Simulation summary

crystal	space group	case	method	remark	result	experiment
B2 ruthenium monoaluminide(110) slab	Pm-3m, No. 221	8.5 Å thick film	GGA-PBEsol	doubtful: it includes the strain energy of another functional's geometry	surface energy 2.50 J/m2	-
tin monophosphide (SnP)	I4mm, No. 107	(100) face, 11.6 Å thick film	optB86b-vdW	-	work function 4.93 eV	-
layered LiTiO₂	-	neutral vacant Li site (Va_Li), 28-atom supercell, elemental reference states	r²SCAN	-	defect formation energy 1.45 eV	-
H4 Li3 Na1	Pm-3m, No. 221	-	HSE	-	theoretical widest gap near the Fermi level 4.470 eV; theoretical gap between filled and empty levels 4.470 eV	-
cadmium indium selenide (CdIn₂Se₄)	I-42m, No. 121	(101) face, 15.5 Å thick film	GGA-PBE	-	ionization energy 5.54 eV	-
rock-salt NaBr	Fm-3m	(001) surface, 11.8 Å film	r²SCAN	-	electron affinity 1.58 eV	NaBr (Fm-3m): electron affinity = 0.4 eV (experimental parameter quoted from the review by Poole et al.)
Hg1 Na2 O2	-	(110) thin film, thickness ≈ 7 Å, Pb substituted for the outermost Hg	HSE	-	theoretical smallest direct gap 2.345 eV	-
Ca1 O1 Pb1 Sr2	P4/mmm, No. 123	-	GGA-PBEsol	-	bulk modulus 49 GPa	-
aluminium monoselenide (AlSe)	C2/m, No. 12	-	r2SCAN+D3(BJ)	-	lattice constant a 10.13 Å; lattice constant b 3.751 Å; lattice constant c 5.731 Å	-
hafnium(IV) telluride (HfTe₂)	P-3m1, No. 164	two-dimensional structure, 5L	revPBE	-	density of states within about 0.2 eV of the Fermi level 0.282 states/eV per atom	-
cassiterite (stannic oxide)	-	(001) face, 4.8 Å thick film	HSE06@PBE	-	electron affinity 5.60 eV	SnO2 (P42/mnm): electron affinity = 4.9 eV
InAl4Sb5	P1	neutral Al vacancy (site 3 of 4), 30-atom cell, from the pure elements	SevenNet-l3i5 (machine-learned potential)	-	defect formation energy 1.31 eV	-